Calculations on orthorhombic Cd₃Hg₃Zn₂Se₈ in Cmm2 (+2.4% biaxial strain in the (001) plane) with Stillinger-Weber (force field) yield a volume of 27.2 Å³/atom.
Calculations on tetragonal HfNbZrTiO₈ in I4̄ (+3.6% biaxial strain in the (001) plane) with SevenNet-l3i5 (machine-learned potential) yield a volume of 11.8 Å³/atom.
Calculations on trigonal InGaBi₂ in P3m1 with SevenNet-l3i5 (machine-learned potential) yield a volume of 36.6 Å³/atom.
With PET-OMAD-S (machine-learned potential), we obtain for rhombohedral Ti₂TaNbN₄ in R3m a volume of 9.9 Å³/atom.
Experimentally, BaTiO3 (R3m) has a volume of 12.83 Å³/atom (diffraction). Calculations on monoclinic BaTiO₃ in Pm with PBE+U yield a volume of 13.4 Å³/atom.
With optB88-vdW, we obtain for trigonal WSSe in P3̄m1 (+1.5% uniaxial strain along [11-20]) a volume of 20.0 Å³/atom.
Calculations on hexagonal AlBN₂ in P6̄m2 with rev-vdW-DF2 yield a volume of 11.2 Å³/atom.
Calculations on tetragonal SbO₂Br in P4/mmm with DFT-PBE (remark: doubtful) yield a volume of 20.7 Å³/atom.
With DFT-PBE, we obtain for PbGeSi4N8 in F-43m a volume of 9.8 Å³/atom.
Calculations on SnPbS2 in P4/mmm with DFT-PBEsol yield a volume of 24.7 Å³/atom.
When GeSe (Pnma) is measured, the volume is 22.91 Å³/atom (diffraction). With DFT (LDA), we obtain for cubic GeSe a volume of 21.0 Å³/atom.
Calculations on tetragonal BaEu₃F₄Cl₄ in P4mm with PBE+U yield a volume of 21.3 Å³/atom.